Computed values

Crystal	Space group	Case	Theory	Remark	Result	experiment
monoclinic InGa2As3 (indium gallium arsenide)	Pm	neutral arsenic antisite on the gallium site (As_Ga) (site 1 of 4), 24 atoms per supercell, pure elements as reference	DFT (PBEsol)	-	ΔEf 1.70 eV	-
orthorhombic V2HfTa2C5 (vanadium hafnium tantalum carbide)	Immm	-	DFT (PBEsol)	-	E_f -0.65 eV atom⁻¹	-
orthorhombic Hf-Nb-Zr-Zn compound Hf2NbZr3Zn6	Cmm2	-	DFT (PBE)	-	volume per atom 18.2 Å^3/atom	-
triclinic InSe (indium selenide)	P-1	-	rVV10	-	volume per atom 27.9 Å^3/atom	-
Li3SrGaTe4	P-43m	Hg substituting for Ga, 1 in 4	PBE+U	-	maximum spin magnetic moment on a single atom 0.058 μB	-
Hg2SeTe	R3m	(11-20) surface, 9.0 Å film	DFT (PBEsol)	-	ionisation energy 5.07 eV	-
Cd2ZnSeTe2	Imm2	-	Stillinger-Weber (force field)	without LO-TO splitting	highest optical phonon frequency at Γ 290 cm⁻¹	-
AuSb2	Pa-3	-	r2SCAN meta-GGA	-	lattice parameter along the a axis 6.733 Å	a = 6.65 Å (C2 (pyrite type), diffraction)
orthorhombic V-Sn compound VSn2	Fddd	(010)-oriented surface, 7.1 Å thick layer	DFT (PBE)	-	specific surface energy 1.04 J m⁻²	-
monoclinic Pb10ZnCdTe12 (lead zinc cadmium telluride)	C2/m	-	r2SCAN meta-GGA	-	E_f -0.45 eV atom⁻¹	-
epsilon-TiH2	I4/mmm	-	DFT (PBEsol)	-	volume per atom 7.0 Å^3/atom	volume = 7.25 Å³/atom (diffraction)
hexagonal Fe-Pt-Ni compound FePtNi2	P-6m2	(11-20)-oriented surface, 3.9 Å thick layer	DFT (PBE)	-	mean NN distance 2.415 Å; film thickness t from the outermost nuclear positions 2.710 Å; shortest interatomic distance 2.311 Å	-
AuAlTe2	R3m	(11-20) surface, 4.5 Å film	revPBE+D3(BJ)	-	ionisation energy 5.37 eV	-
CoAuIn2	Cmmm	-	r2SCAN meta-GGA	doubtful: it includes the strain energy of another functional's geometry	E_f -0.03 eV atom⁻¹	-
trigonal SnO2 (tin oxide)	P3121	(0001)-oriented surface, 8.3 Å thick layer	DFT (PBEsol)	-	CBM depth below vacuum 5.59 eV	SnO2 (phase not stated): electron affinity = 4.3 eV (conduction band minimum relative to vacuum)
SnPtS2Se2	Pm	-	rev-vdW-DF2	-	calculated maximum bandgap in the neighbourhood of the Fermi energy 0.378 eV; calculated ε(lowest unoccupied) − ε(highest occupied) 0.378 eV	-
Pb	-	(0001)-oriented film, ~15 Å thick, outermost Pb replaced by Cd	DFT (PBE)	-	density of electronic states g(E) within roughly 0.2 eV on either side of the Fermi level 0.658 states/eV per atom	-
orthorhombic ordered Zr0.5Ti0.5Si	Pmc21	(010)-oriented surface, 10.4 Å thick layer	DFT (PBE)	-	density of electronic states g(E) within roughly 0.2 eV on either side of the Fermi level 0.745 states/eV per atom	-
cubic Co	Fm-3m	(001)-oriented surface, 14.1 Å thick layer	DFT (PBE)	-	specific surface energy 2.54 J m⁻²	Co (Fm-3m): mean surface energy = 2.282 J/m² (high temperature, near melting point)
delafossite AgInO2	R-3m	neutral In vacancy, 28-atom cell, from the pure elements	DFT (PBE)	-	ΔEf 6.90 eV	-
chalcopyrite CuSe2Tl	-	(110)-oriented surface, 8.3 Å thick layer	SCAN	-	ionisation energy 5.06 eV	-
hexagonal ordered Ta0.5Nb0.5C	P-6m2	(11-20)-oriented surface, 9.3 Å thick layer	DFT (PBE)	-	mean NN distance 2.096 Å; film thickness t from the outermost nuclear positions 7.934 Å; shortest interatomic distance 2.031 Å	-
Bi2Sb2SeTe5	C2/m	-	PET-MAD-S 1.6+D3(BJ) (machine-learned potential)	without LO-TO splitting	highest optical phonon frequency at Γ 168 cm⁻¹	-
SrInCdSb2	P3m1	-	r2SCAN meta-GGA	-	lattice parameter along the a axis 4.989 Å; cell length c 7.439 Å	-